Computed values

DFT (PBE) gives rock-salt LaTe (-0.75% biaxial strain in the (110) plane) a density of states within about 0.2 eV of the Fermi level of 0.725 states/eV per atom and a mean Fermi velocity of 6.130 10⁵ m/s.
DFT (PBE) predicts that MnFe3Ni4 in I4/mmm, #139 has a density of states within about 0.2 eV of the Fermi level of 0.924 states/eV per atom, a spin polarisation near the Fermi level of -30.41 % and a largest spin moment on one atom of 3.008 μB.
LAK predicts that Mn6TaPtN2 in P4/mmm, #123 (on the lattice of Mn6RuPtN2) has a density of states within about 0.2 eV of the Fermi level of 0.426 states/eV per atom, a spin polarisation near the Fermi level of -7.63 % and a largest spin moment on one atom of 3.552 μB.
r2SCAN meta-GGA predicts that TiVC2 in P4/mmm, #123 (on the lattice of TiNbC2) has a density of states within about 0.2 eV of the Fermi level of 0.496 states/eV per atom and a mean Fermi velocity of 3.942 10⁵ m/s.
WC predicts that collapsed tetragonal LaFe2As2 has a density of states within about 0.2 eV of the Fermi level of 0.753 states/eV per atom.
DFT (PBE) gives rock-salt TiN in Fm-3m a density of states within about 0.2 eV of the Fermi level of 0.426 states/eV per atom and a mean Fermi velocity of 7.010 10⁵ m/s.
DFT (PBE) predicts that CoNiZnSn in P4mm, #99 (+1.2% biaxial strain in the (001) plane) has a density of states within about 0.2 eV of the Fermi level of 0.555 states/eV per atom, a spin polarisation near the Fermi level of 8.66 %, a largest spin moment on one atom of 0.729 μB, an energy relative to the unstrained cell of 2.283 meV/atom and a mean in-plane stress, positive in tension of 2.116 GPa.
r2SCAN meta-GGA gives PtNi3Ge4 in Pm, #6 (+1% biaxial strain in the (100) plane, other dimensions held) a density of states within about 0.2 eV of the Fermi level of 0.348 states/eV per atom.
DFT (PBEsol) gives WMoS6 in P4/mmm, #123 a density of states within about 0.2 eV of the Fermi level of 0.619 states/eV per atom.
DFT (PBE) predicts that MgMo4Al in C2/m, #12 (+2.4% biaxial strain in the (001) plane, other dimensions held) has a density of states within about 0.2 eV of the Fermi level of 0.758 states/eV per atom.
DFT (PBEsol) gives SbTe in Fm-3m, #225 (remark: doubtful) a density of states within about 0.2 eV of the Fermi level of 0.669 states/eV per atom and a mean Fermi velocity of 13.21 10⁵ m/s.
DFT (PBE) gives FeCo2Ni2 in I4/mmm, #139 a density of states within about 0.2 eV of the Fermi level of 1.137 states/eV per atom, a spin polarisation near the Fermi level of -70.64 % and a largest spin moment on one atom of 2.577 μB.
DFT (PBEsol) predicts that MoAl3 in P4/mmm, #123 has a density of states within about 0.2 eV of the Fermi level of 0.565 states/eV per atom and a mean Fermi velocity of 5.487 10⁵ m/s.
r2SCAN meta-GGA gives Ca3Hf3Si2C2 in P-4m2, #115 a density of states within about 0.2 eV of the Fermi level of 0.465 states/eV per atom.
r2SCAN meta-GGA gives fct CoPt a density of states within about 0.2 eV of the Fermi level of 0.740 states/eV per atom, a mean Fermi velocity of 4.619 10⁵ m/s, a spin polarisation near the Fermi level of -59.67 % and a largest spin moment on one atom of 2.152 μB. In experiments on it, the ordered moment is 1.7 μB (for Co, on a powder).
DFT-LDA predicts that V3CN2 in R32, #155 (on the lattice of Nb3CN2) has a density of states within about 0.2 eV of the Fermi level of 0.839 states/eV per atom.